Simulation summary

- TiMo4 (R-3m, rhombohedral), in the CrMo4 lattice: PET-OMat-S (machine-learned potential) (remark: without LO-TO splitting) highest zone-center phonon frequency 293 cm⁻¹
- Mg3InN3 (P4/mmm): PBEsol density of states within about 0.2 eV of the Fermi level 0.396 states/eV per atom, shear modulus (Hill average) 51.96 GPa, Young's modulus (Hill average) 134.1 GPa, elastic constant C11 181.0 GPa, elastic constant C12 74.52 GPa, elastic constant C13 49.72 GPa
- α-PbO2-type calcium dichloride: PET-OMAD-S (machine-learned potential) volume 27.0 Å³ per atom [expt.: CaCl2 (Pnnm): volume 28.09 Å³/atom (diffraction)]
- La2RuPd (Fm-3m, cubic): r2SCAN+SOC density of states within about 0.2 eV of the Fermi level 0.598 states/eV per atom, mean Fermi velocity 3.681 10⁵ m/s
- BaAg2Si2 (I4/mmm): SevenNet-l3i5 (machine-learned potential) lowest optical phonon at the zone centre (negative if imaginary) 52.44 cm⁻¹
- cubic Laves phase SrPd2 (Fd-3m): r2SCAN density of states within about 0.2 eV of the Fermi level 0.370 states/eV per atom, Drude plasma energy (mean over directions) 2.900 eV, resistivity times mean free path, ρλ (mean over directions) 31.10 10⁻¹⁶ Ω m²
- Ca2SrBr6 (P-62m, hexagonal): HSE06 formation energy -2.20 eV per atom
- strontium digallide (I41/amd, tetragonal): PBEsol volume 24.4 Å³ per atom